Simulation summary

## MgAlCrS4 (space group Imma)
r2SCAN+SOC results
magnetocrystalline anisotropy energy per unit volume: 0.029 MJ/m³
magnetocrystalline anisotropy energy: 0.023 meV per magnetic atom

## Cd3BeS4 (space group I-42m), beryllium vacancy (V_Be) diffusion, ion charge: 2, path: the easiest
r2SCAN on a learned potential's paths results
diffusion barrier along a path using only the mobile ion's own lattice sites: 1.79 eV

## rhombohedral FeF3 (space group R-3c)
r2SCAN+SOC results
magnetocrystalline anisotropy energy per unit volume: -0.0089 MJ/m³
magnetocrystalline anisotropy energy: -0.0029 meV per magnetic atom

## MnRuIrGe (space group F-43m)
r2SCAN+SOC results
Mn orbital moment for magnetization along [1 −1 1]: 0.045 Bohr magnetons
Mn orbital moment for magnetization along [110]: 0.048 Bohr magnetons
Ru orbital moment for magnetization along [110]: -0.014 Bohr magnetons

## cubic Y2O3 (space group Ia-3), oxygen interstitial, defect formation energy minimized over growth conditions
r2SCAN with HSE06 band edges results
formation energy with the Fermi level at midgap: 0.21 eV

## SrRu2O6 (space group P-31m)
r2SCAN+SOC results
mL(Ru) with spins along the c direction: -0.010 Bohr magnetons
Ru orbital moment for magnetization along [1 −1 0]: -0.013 Bohr magnetons

## AcMgOsO6 (space group P312)
r2SCAN shifted to the HSE06 gap results
direct contribution to the absorption coefficient at 589 nm: 5.4 per μm

## CoIrAsO6 (space group P-31c)
r2SCAN+U results
size of the Ir NMR quadrupolar coupling CQ: 69.1 MHz
highest zero-field quadrupole resonance frequency of the Ir nuclei: 34.6 MHz

## Cu2Cd0.75Co0.25SnS4 (space group I-42m), random alloy
r2SCAN results
net magnetic spin moment μ_spin: 0.00 μB/atom

## ordered MoTe0.5SeS0.5 (space group P3m1), CB electrons
HSE06+SOC results
S at carrier concentration 1e+21 cm⁻³ and T = 900 K: -17 μV K⁻¹

## Ca8AuZn2 (space group C2/m)
r2SCAN results
volume per atom: 31.4 Å³/atom

## marcasite-type OsSb2
MS2 results
ΔHf: -0.05 eV atom⁻¹
expt.: formation enthalpy = -22.2 kJ/mol (powder, high-temperature direct synthesis calorimetry)

## NaZn(CO3)(OH) (space group Pc), at 300 kelvin
r2SCAN results
frequency ω at which the normalized cumulative κL reaches 50%: 66 cm⁻¹

## Cu3TiO4 (space group C2/m)
r2SCAN+U results
volume per atom: 11.9 Å³/atom

## GeO2 (space group Ama2), at 300 kelvin
r2SCAN results
frequency at 90% cumulative lattice thermal conductivity for 100 nm grains: 199 cm⁻¹

## LiMgAuS2 (space group Pccm)
r2SCAN results
Vzz(Au): -60.7 ×10²¹ V/m²
(Vxx − Vyy)/Vzz at the Au site: 0.33
size of the Au NMR quadrupolar coupling CQ: 803 MHz
highest zero-field quadrupole resonance frequency of the Au nuclei: 409 MHz

## VFe2Pt6 (space group Fmmm)
r2SCAN+SOC results
mL(Fe) with spins along the c direction: 0.040 Bohr magnetons
iron orbital moment m_orb for S ∥ a: 0.046 Bohr magnetons

## Sr2Pd3P3 (space group Immm)
r2SCAN+SOC results
remark: The undoped crystal's own electrons and holes change the coefficient by 10 μV/K or more up to 10²¹ per cm³ at 300 K, up to 10²¹ at 600 K and up to 10²¹ at 900 K, and the second set's often at heavier doping and lower temperature too. Those values, of which some even have their sign reversed, hang on the overlap, and on giving electrons and holes the same relaxation time. r2SCAN can close a real gap
thermopower S (undoped, T = 300 K): 0 μV K⁻¹
thermopower S (undoped, T = 600 K): -1 μV K⁻¹

## La2Rh3IrGa4 (space group P-4m2), recoil-free γ-ray resonance absorption by iridium-193
r2SCAN results
Mössbauer quadrupole splitting of iridium: 1.41 mm/s
Vzz(Ir): 9.12 ×10²¹ V/m²
(Vxx − Vyy)/Vzz at the Ir site: 0.00

## Bi2SiO5 (space group Cmc2_1), oxygen interstitial
r2SCAN with HSE06 band edges results
remark: further charges may be stable
ε(3+/2+) − Ev: 0.52 eV
ε(0/2-) − Ev: 1.67 eV
Ec − ε(0/2-): 2.35 eV

## beta-HfNBr (space group R-3m)
r2SCAN+SOC results
thermopower S (undoped, T = 900 K): -318 μV K⁻¹

## Rb3Na2AuP2 (space group P6_3/mmc)
r2SCAN+rVV10 results
Vzz(Au): -67.8 ×10²¹ V/m²
(Vxx − Vyy)/Vzz at the Au site: 0.00

## CoFeTe4 (space group P2_1/c)
r2SCAN results
DOS at the Fermi level (SOC included): 0.27 per eV per atom

## LiNbO3-type MgTiO3 (space group R3c), Mg vacancy
r2SCAN with HSE06 band edges results
ε(3+/2+) − Ev: 0.82 eV
ε(2+/+) − Ev: 0.96 eV